Computed values

* AgAsSe2 (R3m): DFT (r2SCAN) mean atomic volume 22 Å3/atom [experimental value: AgAsSe2 (R-3m): volume 22.54 Å³/atom (diffraction)]
* Cd4S5Te2Zn3 (R3m), +1% biaxial strain in the (0001) plane: PET-OMat-S+D3(BJ) (machine-learned potential) mean atomic volume 25 Å3/atom
* Li2O (Fm-3m), +1.5% uniaxial strain along [001]: rigid-ion Morse (force field) mean atomic volume 8 Å3/atom [experimental value: unstrained Li2O (Fm-3m): volume 8.19 Å³/atom (diffraction)]
* AuGeTe4 (C2/m): DFT (PBEsol) mean atomic volume 26 Å3/atom
* Cl3FRb2V (Immm), +0.8% uniaxial strain along [001]: DFT (PBEsol) (remark: not the ground state) mean atomic volume 24 Å3/atom
* Au3Cu (I4/mmm), +2.4% biaxial strain in the (100) plane: hybrid DFT (HSE06) mean atomic volume 16 Å3/atom [experimental value: unstrained Au3Cu (Pm-3m): volume 15.76 Å³/atom (diffraction)]
* GaLiPt (P6_3/mmc): DFT (PBEsol) mean atomic volume 14 Å3/atom
* Al2Pd (Fm-3m), +3.6% biaxial strain in the (001) plane: optPBE-vdW mean atomic volume 18 Å3/atom
* PdAg (P-6m2): DFT (r2SCAN) mean atomic volume 16 Å3/atom
* 2H-CSi: SCAN+rVV10 mean atomic volume 10 Å3/atom [experimental value: volume 10.34 Å³/atom (diffraction)]
* C2GaSnV4 (P-6m2): HSE12 mean atomic volume 12 Å3/atom
* Mg2NiAu (Fm-3m): EAM (force field) mean atomic volume 18 Å3/atom
* GeLi2Se3 (Imm2): DFT (PBEsol) mean atomic volume 23 Å3/atom
* S2Se4SnZr2 (P3m1): rVV10 mean atomic volume 25 Å3/atom
* Ag6AsO8Sb (P23): HISS mean atomic volume 15 Å3/atom
* Pd3Cu2AuIn6 (R-3): DFT-LDA mean atomic volume 19 Å3/atom
* GeLaRh (P-6m2): optPBE-vdW mean atomic volume 23 Å3/atom
* O4Pb2Ta (I4/mmm), at 2 GPa: HSE12 mean atomic volume 15 Å3/atom
* ScNi4Pb (Cmmm): DFT (PBEsol) mean atomic volume 15 Å3/atom
* AgBC4N4 (P-43m), +1.5% uniaxial strain along [111]: DFT-LDA mean atomic volume 18 Å3/atom
* HfYZn4 (P4/mmm): PET-OMAD-S (machine-learned potential) mean atomic volume 17 Å3/atom
* AlCo2Ga (Fm-3m): SCAN mean atomic volume 11 Å3/atom
* Se3Sr2 (I4_1md): DFT (r2SCAN) mean atomic volume 28 Å3/atom
* Au2CuZn4 (R-3m): DFT (PBEsol) mean atomic volume 16 Å3/atom
* Sr2CdO3 (Immm): DFT (r2SCAN) mean atomic volume 16 Å3/atom
* AlMoNiTi (Cmm2): SG4 mean atomic volume 14 Å3/atom
* Al4As4BiIn (R3m): PET-MAD-S 1.6+D3(BJ) (machine-learned potential) mean atomic volume 25 Å3/atom
* Mo5Ta (Cmmm), +2% biaxial strain in the (001) plane: DFT (PBEsol) mean atomic volume 16 Å3/atom
* WMnRuAl (F-43m): DFT (PBEsol) mean atomic volume 13 Å3/atom
* Cl2Hg3Te2 (I2_13): PBEsol+D3 mean atomic volume 25 Å3/atom [experimental value: volume 29.01 Å³/atom (diffraction)]
* AgCuO2 (Pmmm): DFT (PBEsol) mean atomic volume 13 Å3/atom [experimental value: AgCuO2 (R-3m): volume 12.39 Å³/atom (diffraction)]
* Ag2In3LiO6 (C2/m): DFT (PBEsol) mean atomic volume 14 Å3/atom